First-principles data

Crystal, Space group, Case, Theory, Remark, Calculated electronic band gap [eV], lab value
PbO, Pmn21, "2D slab, 4-layer-thick film", DFT-PBE, -, 1.8, "bulk PbO (litharge (α, tetragonal), P4/nmm): band gap = 1.9 eV"
CoNi2Si6, Immm, "(100) surface, 5.7 Å film", vdW-DF-C09, -, 0.0, -
RbO3Cl, R3m, -, HSE06@PBE, -, 7.0, -
HfZrO4, P21, "(001) surface, 10.4 Å film", HSE06@PBE, -, 4.5, -
wurtzite HgTe, P63mc, "(11-20) surface, t_film = 6.9 Å", DFT-HSE06, -, 1.8, "bulk HgTe (F-43m): band gap = 0 eV (a semimetal, at an unstated temperature)"
NaHg2, P6/mmm, -, revPBE, -, 0.0, "band gap = 0 eV (hexagonal, a metal, no gap)"
Hf3TaC4, P-43m, -, MS2, -, 0.0, -
CoCu, P-6m2, "(11-20) surface, 7.5 Å film", vdW-DF-cx, -, 0.0, -
CuAl2O4 spinel, -, -, DFT-r2SCAN, -, 0.0, -
Ga5InP5As, P1, -, HSE06@PBE, -, 1.2, -
AuSn2, Fm-3m, -, PBE+SOC, -, 0.0, "AuSn2 (Pbca): band gap = 0 eV (a metal, no gap)"
NaAgGa2Br8, Amm2, -, PBE+D3(BJ), -, 2.7, -
beta-Si3N4, P63/m, "(0001) surface, 5.9 Å film", PBE0@PBE, -, 4.4, bulk Si3N4 (amorphous): band gap = 5.0 eV (298 K)
InGaAlP3, Cm, -, DFT-PBE, -, 1.6, -
BiSb3Se4Te2, Pm, "2D slab, thickness 1 layer", PBE+D3(BJ), -, 0.9, -
CuAlTe2, I-42d, "(110) surface, t_film = 6.4 Å", DFT-PBEsol, doubtful: the gap is so narrow that the bands may be crossed or inverted, 0.1, "bulk CuAlTe2 (chalcopyrite, I-42d): band gap = 2.06 eV (300 K)"